Calculated properties

TiReB (No. 69) by MACE-MPA-0 (machine-learned potential) => E_form -0.55 eV/atom
Sn5Cu3O8 (P4mm), -1.5% biaxial strain in the (001) plane by rev-vdW-DF2 => unit-cell parameter a 3.777 angstrom, c-axis length 18.25 angstrom, density 5.817 g/cm3, average nearest-neighbor distance ⟨dNN⟩ 2.102 angstrom, d_min(O–first shell) 1.930 angstrom, largest O–ligand distance in the first coordination shell 2.245 angstrom
L12 TiPt₃, under biaxial strain of +2.4% in the (001) plane, other dimensions fixed by AM05 => DOS near EF (about ±0.2 eV) 0.402 states/eV per atom, average vF 2.599 10⁵ m/s, E(ε) − E(0) 28.55 meV/atom, ⟨σ∥⟩ (tension positive) 12.18 GPa
AlCu (No. 123), +1% isotropic strain within the (110) plane by PBEsol => volume per atom 13.3 Å3/atom [experiment: unstrained AlCu (C2/m): volume = 14.03 Å³/atom (diffraction)]
zinc-blende gallium(III) arsenide by RPBE+D3 => E_form -0.37 eV/atom [experiment: formation enthalpy = -0.368 eV/atom (298 K)]
CaTiO₂Se (No. 123) by PBE => softest optical mode frequency at q = 0 (negative if unstable) -326.8 cm⁻¹
strontium lanthanum gallate (No. 107), uniaxial strain ∥ [110]: +1% by WC => volume per atom 13.4 Å3/atom
MoReS₄ (No. 164), at 6 GPa by PBE+D3(BJ) => DOS near EF (about ±0.4 eV) 0.415 states/eV per atom
zinc(II) sulfide (No. 156), [11̄00]–[112̄0] shear strain: +2.25% by Stillinger-Weber (force field) => E(ε) − E(0) 0.704 meV/atom, stress in shear 0.515 GPa
ZrGa₂ (No. 70), at the lattice parameters of ZrSn₂ by rSCAN => DOS near EF (about ±0.2 eV) 1.028 states/eV per atom
Hf2SnSiO8 (I-4m2) by LDA => effective mass of electrons 0.57 m0
epsilon-tantalum mononitride (No. 189) by AM05 => DOS near EF (about ±0.2 eV) 0.096 states/eV per atom
ordered HfS₀.₅Se₁.₅ (No. 164), +2% isotropic strain within the (0001) plane by HSE06@PBE => computed minimum direct band gap 2.220 eV [experiment: unstrained HfS0.5Se1.5 (alloy, P-3m1): band gap = 1.35 eV (300 K, optical absorption edge)]
HfSnSSe₃ (No. 156), +1% isotropic strain within the (0001) plane by r²SCAN+D3(BJ) => volume per atom 25.2 Å3/atom
HfSiO4 (P21/m), on the lattice of HfTiO4 by PBE => average nearest-neighbor distance ⟨dNN⟩ 1.784 angstrom, average distance from the Si site to its 5 nearest neighbors 1.790 angstrom
ordered W₀.₅Mo₀.₅SSe (No. 156), -1% isotropic strain within the (0001) plane by LDA => harmonic mean of the directional hole effective masses 0.763 m0
tantalum monoboride (No. 225), at the lattice parameters of TaC by r2SCAN (remark: without LO-TO splitting) => highest phonon wavenumber at q = 0 (without LO–TO splitting) 662 cm⁻¹
Pt₇NiGe₃Si₅ (No. 6), +2.4% isotropic strain within the (001) plane by MACE-MPA-0 (machine-learned potential) => volume per atom 15.8 Å3/atom
InSc₂N₃ (No. 71) by PBE => K0 184 GPa
hexagonal diamond silicon (No. 194) by vdW-DF-cx => K0 89 GPa [experiment: Si (diamond, Fd-3m): bulk modulus = 98.8 GPa]
La₂BAlO₆ (No. 123) by PET-OMat-S (machine-learned potential) => volume per atom 10.3 Å3/atom
Pd₂Co₃ (No. 166) by MEAM (force field) => softest optical mode frequency at q = 0 (negative if unstable) 91.97 cm⁻¹
ordered CoPdGe₀.₅Si₁.₅ (No. 6) by PBEsol => density 7.635 g/cm3, average nearest-neighbor distance ⟨dNN⟩ 2.312 angstrom, unit-cell parameter a 5.390 angstrom, unit-cell parameter b 3.302 angstrom, c-axis length 5.961 angstrom, ∠(a, c) of the conventional cell 90.90 degrees
AgMo₃ (No. 221) by EAM (force field) => K0 154 GPa
In₅GaP₆ (No. 6), uniaxial strain ∥ [010]: -3% by LDA => unit-cell parameter a 7.134 angstrom, unit-cell parameter b 3.949 angstrom, c-axis length 10.04 angstrom, density 4.872 g/cm3, average nearest-neighbor distance ⟨dNN⟩ 2.451 angstrom, d_min(P–first shell) 2.349 angstrom
L10 NiFe (P4/mmm), +0.8% uniaxial strain along [001] by PBE => volume per atom 11.4 Å3/atom [experiment: unstrained NiFe (P4/mmm): volume = 11.49 Å³/atom (diffraction)]
BaSrHfZrO6 (P2/m), at 8 GPa by PBE => harmonic mean of the directional hole effective masses 1.262 m0
nickel digermanide (No. 64) by vdW-DF-cx => volume per atom 15.1 Å3/atom
TaWS2Se2 (P-6m2) by LDA => DOS near EF (about ±0.2 eV) 0.460 states/eV per atom
La₂NiSnO₆ (No. 14), +1% isotropic strain within the (001) plane by r2SCAN => net spin moment 0.20 μB per atom
TiW₂NbO₈ (No. 35) by PBE => volume per atom 11.4 Å3/atom
PbLi₂Sn (No. 225), [110]–[001] shear strain: +3% by MACE-MPA-0 (machine-learned potential) => softest optical mode frequency at q = 0 (negative if unstable) 47.84 cm⁻¹